First-principles data

α-germanium(II) telluride (No. 160); hybrid DFT (HSE06); mean atomic volume 27.6 Å³ per atom [measured: GeTe (Fm-3m): volume = 27.16 Å³/atom (diffraction)]
Zn3MoO6 (No. 146), +1% (0001) biaxial strain; DFT (r2SCAN); mean atomic volume 11.0 Å³ per atom
Li2PbGeSe2S2 (No. 42); DFT (PBEsol); mean atomic volume 21.6 Å³ per atom
Sn4BN3 (No. 221); DFT (PBEsol); mean atomic volume 13.8 Å³ per atom